{"formula": "GaP", "case": "Be migration by the interstitial mechanism, zinc-blende, charge +2", "xc": "r2SCAN", "migration energy for three-dimensional diffusion [eV]": 0.97}
{"formula": "Mg2Ga2SeS4", "sg": "P-3m1", "case": "self-trapped electron", "xc": "r²SCAN+rVV10", "remark": "no self-trapped carrier was found", "trapping energy E_trap [eV]": 0.00}
{"formula": "omeiite (OsAs2)", "sg": "Pnnm", "case": "(101) surface, ending in As over Os, from the bulk band edges", "xc": "r2SCAN", "electron affinity χ [eV]": 4.23}
{"formula": "(101) Dion–Jacobson layered perovskite Nb3Sr2CsO10 surface", "case": "half a layer of O termination above O and Sr", "xc": "r2SCAN", "outward displacement of the outermost O atoms relative to the slab centre [Å]": -0.09}
{"formula": "CdCu2GeSe2S2", "sg": "Fmm2", "case": "Sb substitutional on Ge (SbGe)", "xc": "r²SCAN with HSE06 band edges", "number of unpaired spins in charge state +1": 0.00, "number of unpaired spins in charge state 0": 1, "number of unpaired spins in charge state -1": 0.00}
{"formula": "SnSr2O4", "sg": "Cmce", "xc": "r2SCAN", "calculated min. direct gap [eV]": 3.76, "calculated E_g^SOC [eV]": 3.67, "experiment": "optical gap 4.6 eV (roughly, at an unstated temperature, by optical absorption)"}
{"formula": "(100) Co6Ti2B surface", "sg": "Fm-3m", "case": "half a layer of Co termination above 2 Ti", "xc": "r2SCAN", "vacuum work function [eV]": 4.31}
{"formula": "MgSnP2", "sg": "I-42d", "case": "neutral Mg vacancy, Mg-rich", "xc": "r2SCAN", "energy of formation [eV]": 4.60}
{"formula": "(100) YN3O9 surface", "sg": "P2_1/c", "case": "O termination above O and N, from the bulk band edges", "xc": "HSE06", "ionization energy [eV]": 9.59}
{"formula": "tetragonal zircon VBiO4", "sg": "I4_1/amd", "case": "Bi self-interstitial (Bi_i)", "xc": "HSE06", "triple donor level (3+/2+) above E_v [eV]": 2.81, "triple donor level (3+/2+) below E_c [eV]": 0.93}
{"formula": "Zn4V2O9", "sg": "P21", "case": "neutral V vacancy, site 2a at 0.47 0.68 0.97, V-rich", "xc": "r2SCAN", "energy of formation [eV]": 11.81}
{"formula": "Cu5Bi2B4O14", "sg": "P-1", "xc": "r2SCAN", "E_hull [meV per atom]": 28, "atomisation energy per atom [eV per atom]": 5.14, "mass per unit volume [g/cm³]": 5.58, "heat of formation with spin-orbit effects included [eV per atom]": -1.568}
{"formula": "(100) AlFe3Si2 surface", "sg": "P4/mmm", "case": "3 Fe termination above AlSi2", "xc": "r2SCAN", "vacuum work function [eV]": 4.44}
{"formula": "In2AuCa", "sg": "Cmcm", "case": "single manganese impurity atom", "xc": "r2SCAN", "remark": "it replaces In", "enthalpy of solution at saturation [eV]": 0.49, "volume difference relative to the pure host [Å³ per solute atom]": -3.9, "magnetic moment of the solute atom [Bohr magnetons]": 4.3}
{"formula": "BiScO3", "sg": "R3c", "case": "Sc vacancy, in the growth that favours it most", "xc": "r²SCAN with HSE06 band edges", "formation energy E_f of the defect with charge +1 for a Fermi level at the top of the valence band [eV]": 3.12, "formation energy E_f of the defect with charge -3 for a Fermi level at the top of the valence band [eV]": 7.43}
{"formula": "(110) c-Hf3N4 surface", "case": "half a layer of Hf termination above HfN, from the bulk band edges", "xc": "HSE06", "electron affinity χ [eV]": 1.63}
{"formula": "PdZnLa2O6", "sg": "P2_1/c", "case": "Zn-on-La antisite defect (ZnLa)", "xc": "r²SCAN with HSE06 band edges", "no-phonon line energy for electron trapping by the defect in charge state 0 [eV]": 2.49, "reorganization energy for electron capture by the q = 0 defect [eV]": 0.51, "avg. phonon energy (e⁻ capture at q = 0) [meV]": 51, "lower-bound Huang-Rhys factor for capture of an electron by the defect with charge 0": 9.9, "classical ΔE_b for nonradiative electron capture at charge 0 [eV]": 1.94, "PL band maximum ħω_max for radiative capture of a CBM electron in charge state 0 [eV]": 1.98}
{"formula": "RhZnF5", "sg": "C2/c", "case": "missing F atom (VF), 4e site (0, 0.12, 0.25)", "xc": "r²SCAN with HSE06 band edges", "zero-phonon energy for hole capture at a centre of charge -1 [eV]": 2.05, "structural relaxation energy after a defect of charge -1 captures a hole [eV]": 0.59, "avg. phonon energy (h⁺ capture at q = -1) [meV]": 47, "lower bound on the HR factor for hole capture at charge -1": 12.6, "ΔE_b (classical, nonradiative hole capture, q = -1) [eV]": 0.90, "E_em (radiative h⁺ capture, initial charge -1) [eV]": 1.46}
{"formula": "(001) InNi2Ho2 surface", "sg": "Cmmm", "case": "Ni2In termination above 2 Ho", "xc": "r2SCAN", "vacuum work function [eV]": 4.38}
{"formula": "(101) HgHf2 surface", "sg": "I4/mmm", "case": "half a layer of Hg termination above Hf", "xc": "r2SCAN", "E_surf [J/m2]": 1.90}
{"formula": "Al2Sr2O5", "sg": "Ima2", "case": "Cl substitutional on O (ClO), 8c site (0.14, 0.05, 0.49)", "xc": "r²SCAN with HSE06 band edges", "zero-phonon energy for hole capture at a centre of charge 0 [eV]": 4.00, "structural relaxation energy after a defect of charge 0 captures a hole [eV]": 1.56, "avg. phonon energy (h⁺ capture at q = 0) [meV]": 56, "lower bound on the HR factor for hole capture at charge 0": 27.9, "ΔE_b (classical, nonradiative hole capture, q = 0) [eV]": 0.95, "E_em (radiative h⁺ capture, initial charge 0) [eV]": 2.43}
{"formula": "Ca4(CN2)N2", "sg": "Pnma", "case": "Li on Ca's site, site 4c at 0.11 0.25 0.17", "xc": "r²SCAN with HSE06 band edges", "full width at half maximum of the emission band at 300 K for electron capture at charge 0 [eV]": 0.47}
{"formula": "(01-12) PtNiSr3O6 surface", "sg": "R-3c", "case": "O termination above SrNi, from the bulk band edges", "xc": "HSE06", "electron affinity χ [eV]": 1.48}
{"formula": "AuSbO3", "sg": "C2/m", "case": "N substitutional on O (NO), 8j site at (0.13, 0.19, 0.33)", "xc": "r²SCAN with HSE06 band edges", "remark": "The perfect crystal gains by a distortion that a defect or a carrier set off in another calculation, so it is probably unstable at 0 K, and these numbers are for the undistorted form", "number of unpaired spins in charge state 0": 1, "number of unpaired spins in charge state -1": 0.00}